First-principles data

Calculations on Zr5MnSb3 (P63/mcm) (spins ferromagnetic) with DFT-PBEsol yield an electronic DOS in a window of about ±0.4 eV centered on the Fermi energy of 0.780 states/eV per atom, a spin polarization near the Fermi level of -0.14 % and a largest on-site spin moment of 1.567 μ_B.
Calculations on Co3AsO8 (R-3m, No. 166) (pressure: 10 GPa) with DFT-r2SCAN yield an average volume per atom of 9.6 Å^3/atom.
Calculations on Co3Pd2Ge3 (P3m1) with DFT-PBEsol yield a magnetic moment of 0.26 μB per atom.
With AFQMC, we obtain for COSe (R3m) an E_coh per atom of 4.624 eV/atom.
Calculations on Ba3ZnP2O (P4/mmm, No. 123) with DFT-PBEsol yield an average volume per atom of 30.1 Å^3/atom.
Calculations on Ti2CoVSi2 (R3m, No. 160) with DFT-PBEsol yield a lowest ω_opt(Γ) (< 0 if imaginary) of 179.5 cm⁻¹.
With DFT-PBEsol, we obtain for TaCoSi (P-42m, No. 111) an electronic DOS in a window of about ±0.4 eV centered on the Fermi energy of 0.434 states/eV per atom and a relative energy E_rel (reference: F-43m ordering) of 342.9 meV/atom.
Calculations on ScCoSiC (Pmc2_1, No. 26) with BEEF-vdW (remark: doubtful: it includes the strain energy of another functional's geometry) yield a formation energy from the elements of -0.12 eV/atom.
Calculations on C6H14N4O4S2 (P-1, No. 2) with r2SCAN+D3(BJ)-ATM yield a calculated Eg of 2.70 eV.
With MS0, we obtain for Hf4Ru3Co (Pmmm, No. 47) ((001) plane strained biaxially by -0.5%) a magnetic moment of 0.16 μB per atom.
With PET-MAD-S 1.6 (machine-learned potential), we obtain for Pb3Cd2S3Te2 (R3m, No. 160) (uniaxial [1-100] strain of +1.5%) an average volume per atom of 27.2 Å^3/atom.
With DFT-r2SCAN, we obtain for TaPt6Ge (P4/mmm, No. 123) a B0 of 239 GPa.
Calculations on Ti5Cu3Al2 (P3m1, No. 156) with EAM (force field) (remark: without LO-TO splitting) yield a highest optical phonon frequency at Γ of 284 cm⁻¹.
With MACE-MPA-0 (machine-learned potential), we obtain for FePtCu2 (I-4m2, No. 119) a B0 of 178 GPa.
In the lab, unstrained PbO (P4/nmm) shows a volume of 19.83 Å³/atom (295 K, diffraction). Calculations on litharge (PbO) (uniaxial [110] strain of -2%) with rVV10 yield an average volume per atom of 20.7 Å^3/atom.
Calculations on HfW3O8 (C222, No. 21) with DFT-HSE06 yield a calculated Eg of 0.00 eV.